{"formula": "β-trisilicon tetranitride", "case": "hydrogen incorporated on the nitrogen sublattice, 2c (on the threefold axis) N site, neutral, H relaxed off the site, 1e20 defects/cm³, 300 K, relaxation-time approximation", "xc": "HSE06 (partly with r2SCAN force constants) + T-matrix and Boltzmann transport", "remark": "the same calculation in r2SCAN missed its lab check; this method makes the pure crystal's conductivity far too high; rough, as an atom is too loosely held to be harmonic", "phonon frequency at 50% thermal conductivity accumulation [THz]": 3.4, "phonon mean-free-path threshold below which 50% of heat conduction occurs [nm]": 200}
{"formula": "Si(OH)-Si + HF2⁻ reaction in water (Si–Si cleavage, (111)-like corner of the H-capped Si10 cage)", "case": "with 3 extra explicit water molecules and 1 M etchant, via an associative route", "xc": "ωB97M-V/SMD//B3LYP-D4", "remark": "this method missed its lab check; the change with temperature is unreliable", "Gibbs free energy barrier at 80 °C (largest rise from the reactants or any preceding minimum) [kJ/mol]": 85.3, "log10 k (Eyring, per bond, k in s⁻¹, 80 °C, 1 M etchant)": 0.3}
{"formula": "am-InGaZnO4", "case": "Ga atom (bonded to 4 O; 3.29 Å from the defect) at interstitial H (charge -1; as H on metal; nearest metals Zn at 1.6 Å, In at 2.1 Å, Zn at 2.8 Å, In at 3.0 Å and Ga at 3.3 Å)", "xc": "LAK on r2SCAN geometries", "remark": "such values missed their lab check; a learned potential made the glass; usually not the lowest form at this charge", "⁷¹Ga C_Q [MHz]": -19.0}
{"formula": "individual Cu ad-atom on Cu(100) whose topmost layer has one in four atoms replaced by Ag", "xc": "DFT (PBEsol)", "remark": "not checked against measurements; the added element's arrangement is assumed", "lowest-barrier direction's hop activation energy [eV]": 0.663, "adatom–substrate atom exchange barrier [eV]": 0.595}
{"formula": "Cl2 adsorbed on α-cristobalite SiO2(101) with 4.9 single silanols per nm²", "case": "coverage 0.61 per nm², intact", "xc": "r2SCAN+rVV10", "minimum H-bond length, surface O-H···Cl (H···acceptor distance) [Å]": 2.37, "largest change in chlorine-chlorine bond length on adsorption [Å]": 0.029}
{"formula": "clean TiN(100) vs. a-SiO2 with 4.1 OH/nm²", "case": "initial uptake of tricarbonyl(trimethylenemethane)ruthenium after the inhibitor pyridine (100 Pa; a layer with a one-molecule gap in each cell wherever it stays), partial pressure of the precursor: 10 Pa", "xc": "transition-state theory on optB88-vdW//r2SCAN+rVV10 (no better than guessing on published processes)", "remark": "r2SCAN+rVV10 missed its lab check on sticking probabilities; first steps on ideal surfaces, not a film's selectivity; one patch of a glass that a learned potential made; the reference surface relaxed to a lower form; the slab has a lower form; this approach missed its lab check on selectivity; uptake on TiN(100) may be too low", "log10(rate on TiN(100) / rate on SiO2) at 150 °C": -16.4}
{"formula": "wurtzite GaN", "sg": "P63mc", "case": "Os on Ga's site, net spin 1 μB at charge +2 and 0 μB at charge +1", "xc": "DFT (r2SCAN)", "remark": "from an extrapolated curve; such barriers missed their lab check, and real ones can be far lower", "classical barrier to hole trapping by the defect in charge state +1, from configuration-coordinate curves [eV]": 0.02}
{"formula": "non-crystalline HfO2 with 6.7 surface OH groups per square nanometer", "case": "reaction O-H* + Ru(EtCp)2 → O-Ru(EtCp)* + EtCpH (Ru(EtCp)2 = bis(ethylcyclopentadienyl)ruthenium) at a full inhibitor layer of butanethiol (bound by BuSH + OH* → C4H9S* + H2O; 3.3 per nm²), surface cell area 1.19 nm²", "xc": "r2SCAN+rVV10", "remark": "not checked against measurements; one patch of a glass that a learned potential made; the separated products may be too high", "ΔE, separated reactants → separated products [eV]": 1.05}
{"formula": "HCN adsorbed on Si-terminated MnP-type RhSi(011) (axes b < a < c)", "xc": "detailed balance with unit sticking on optB88-vdW//rev-vdW-DF2", "remark": "the same calculation in rev-vdW-DF2 missed its lab check on binding energies", "log10 k_des (s⁻¹) at 200 °C": 6.7, "log10 k_des (s⁻¹) at 300 °C": 8.4, "log10 k_des (s⁻¹) at 400 °C": 9.6}
{"formula": "unsupported 8-cation-layer (011) slab cleaved from ferroelectric o-ZrO2 (Pca21)", "case": "polar axis c, in-plane lattice relaxed, with areas as cut, with 1 × (OH⁻ added on the positive face and H⁺ added on the negative face) per 38 Å² cell", "xc": "PBEsol on r2SCAN+rVV10 geometries", "remark": "not checked against measurements; sensitive to the arrangement of H", "E_vac(P+ face) − E_vac(P− face) [eV]": 0.73}
{"formula": "amorphous Ga-Zn-O with Ga:Zn = 1:5", "case": "Zn atom (neighbours O at 1.92, 1.97 and 2.00 Å; H at 1.67 Å; nearest metal Zn at 2.97 Å; 1.67 Å from the defect) at an O vacancy holding one H (charge +1; as H on metal; the missing O was bonded to 4 Zn; nearest metals Zn at 1.7 Å, Zn at 2.1 Å, Zn at 2.8 Å, Zn at 3.2 Å and Zn at 3.6 Å)", "xc": "DFT (r2SCAN)", "remark": "such values missed their lab check; a learned potential made the glass; includes a lasting rearrangement of the glass", "⁶⁷Zn quadrupolar coupling constant C_Q [MHz]": 11.0, "quadrupole asymmetry parameter η": 0.67}
{"formula": "p(2×2)-reconstructed Si(100) slab (initially adsorbate-free, tilted dimers) with Cl added at a surface density of 13.5 nm⁻²", "case": "recoil ejection of Cl from the surface, outward normal impulse on an outermost chlorine atom bound to 1 surface silicon atom, 1.18 nm² simulation cell at 0 K", "xc": "DFT (r2SCAN)", "remark": "Bader's method divides the host's own bonds unreliably", "pre-recoil average Bader net charge of the silicon atoms bonded to it [e]": 2.17}
{"formula": "gas-phase ion-pair formation e⁻ + SiCl(OMe)2 → Si(OMe)2⁺ + Cl⁻ + e⁻", "xc": "r2SCAN-D4//ωB97X-D3(BJ)", "remark": "not checked against measurements", "thermochemical onset at 0 K [eV]": 7.74}
{"formula": "La4 Pb3", "sg": "I-43d", "case": "geometry optimized at the r²SCAN level", "xc": "PBEsol + Boltzmann transport with a constant mean free path", "remark": "not checked against measurements; its Fermi surface is small, so slight doping could change this greatly; it has a gap, or nearly one, in some functional, so may be no metal", "orbital magnetoresistance with the field perpendicular to the current (three-axis average, field × mean free path = 100 T nm) [%]": 9.9, "orbital magnetoresistance with the field perpendicular to the current (three-axis average, field × mean free path = 1000 T nm) [%]": 270, "orbital LMR at B × MFP = 100 T nm (mean of three axes) [%]": 1.6, "orbital LMR at B × MFP = 1000 T nm (mean of three axes) [%]": 12}
{"formula": "hydroxyl-covered (0001) face of alpha-Al2O3 with 15.3 bridged OH groups/nm²", "case": "band of the skeletal bend at CH bonded to two C and Hf (mixed with the skeletal bend at Hf bonded to six C and four O; bend of CH bonded to two C and Hf; the higher in wavenumber of 2 such; one mode per cell) at the reacting site after the step O-H* + Hf(MeCp)2Me(OMe) → O-Hf(MeCp)2(OMe)* + CH4, 1.4 nm² surface cell", "xc": "r2SCAN+rVV10", "remark": "not checked against measurements; the product may have lower forms", "IIR per cell (E ⊥ surface) [km/mol]": 0.1}
{"formula": "zinc-blende SiGe", "sg": "F-43m", "case": "silicon-site vacancy paired with boron incorporated on the germanium sublattice, an ordered alloy, charge -1, spin 1, about C3v symmetry, nucleus: Si with 4 Ge at 2.40 to 2.42 Å, 2.42 Å from the atom with the most spin, mean of 3 alike", "xc": "PBEsol on HSE06 geometries", "remark": "the ground state is unsure", "local spin population from Voronoi analysis [electrons]": 0.030}
{"formula": "formation of H2O and Si(OH)(GeH3)(SiH3)(OSiH3) from H2O2 and Si(OH)(GeH3)(SiH3)2 in aqueous solution", "case": "purely implicit solvation in pure water, undissociated molecules at 1 M", "xc": "LC-ωPBE-D3(BJ)/SMD//B3LYP-D4", "remark": "checked against only a few measurements", "ΔrG(25 °C) [kJ/mol]": -507.4}
{"formula": "amorphous In-Ga-Zn-O (In:Ga:Zn = 1:3:6)", "case": "O atom (neighbours Zn at 1.92 Å (which has 5 O), Zn at 1.94 Å (4 O), Zn at 1.99 Å (5 O), Zn at 2.00 Å (5 O); 2.33 Å from the defect) at interstitial H (charge 0; as H on metal; nearest metals Zn at 1.8 Å, Zn at 2.4 Å, Ga at 2.7 Å, Ga at 2.8 Å and In at 3.3 Å)", "xc": "HSE06 on r2SCAN geometries", "remark": "a learned potential made the glass; the structure isn't a minimum in HSE06; this form is never the stable one in HSE06", "isotropic hyperfine interaction constant of the ¹⁷O nucleus [MHz]": -57.0, "¹⁷O hyperfine tensor eigenvalue closest to zero [MHz]": -33.0, "oxygen-17 principal hyperfine parameter A of intermediate magnitude [MHz]": -34.0, "principal value of A(¹⁷O) with the largest magnitude [MHz]": -103}
{"formula": "OH-terminated bixbyite In2O3(111) with a bridging OH density of 3.4 nm⁻²", "case": "surface In atom (bonded to 5 O, and to N of the adsorbate; 1.2 Å below the adsorbate-free surface's top heavy atom) beside the adsorbed product of the step OH* + aniline → NHPh* + H2O, coverage = 0.56/nm2", "xc": "PBEsol ΔSCF on r2SCAN+rVV10 geometries", "remark": "its calibration, in a metal, may not carry over; the product may have lower forms", "In 3d5/2 binding energy (referenced to the vacuum level of the adsorbate-free surface, calibrated to one measured line) [eV]": 448.31}
{"formula": "boron nitride", "sg": "P-6m2", "xc": "r2SCAN+rVV10//rev-vdW-DF2", "remark": "on a k-mesh that can miss the band edges", "calculated E_gap [eV]": 4.84, "measured": "optical gap = 6.04 eV (deep-UV cryogenic micro-photoluminescence of the exciton)"}
{"formula": "tetragonal (P42/nmc) Hf0.5Zr0.5O2 with Y on 12.5% of the cation sites and Nb on 12.5% of the cation sites", "case": "stress-free, one quasi-random Hf12Zr12Y4Nb4O64 cell", "xc": "r2SCAN+rVV10", "effective coordination number (ECN) of Y": 7.8, "average bond length of Y [Å]": 2.312, "effective coordination number (ECN) of Hf": 6.8, "average bond length of Hf [Å]": 2.145, "effective coordination number (ECN) of Zr": 6.7, "average bond length of Zr [Å]": 2.151}
{"formula": "Ir(111) with a quarter monolayer of O adsorbed at fcc hollows in a (2×2) pattern", "case": "O atom (in OH; bonded to H, and to Ir of the surface; accepting an H bond from O) of reacted H2O2 (split into 2 × OH (on Ir)), coverage = 0.98/nm2", "xc": "r2SCAN+rVV10", "remark": "other products may be lower", "oxygen–hydrogen bond length [Å]": 0.97, "adsorbate–substrate bond distance d(O–Ir) [Å]": 2.01, "d(H···A) of the H-bond accepted from O [Å]": 1.53, "vertical offset Δz from the highest non-H atom of the pre-adsorption surface [Å]": 0.8}
{"formula": "unimolecular decomposition of Al(SiH3)Cl2(g) to Al(SiH3)Cl(g) and Cl(g)", "xc": "r2SCAN-D4//ωB97X-D3(BJ)", "remark": "not checked against measurements", "ΔE_diss(0 K) [eV]": 4.92}
{"formula": "Si–H bond cleavage in SiH(SiH3)2-H (Si cluster model) by H2O in aqueous solution", "case": "direct mechanism in pure water, no adduct, 2 extra explicit H2O", "xc": "LC-ωPBE-D3(BJ)/SMD//B3LYP-D4", "remark": "this method missed its lab check; the change with temperature is unreliable", "log10 of the per-bond transition state theory rate in s⁻¹ at 80 °C in pure H2O": -10.6, "log10 of the per-bond transition state theory rate in s⁻¹ at 160 °C in pure H2O": -7.9}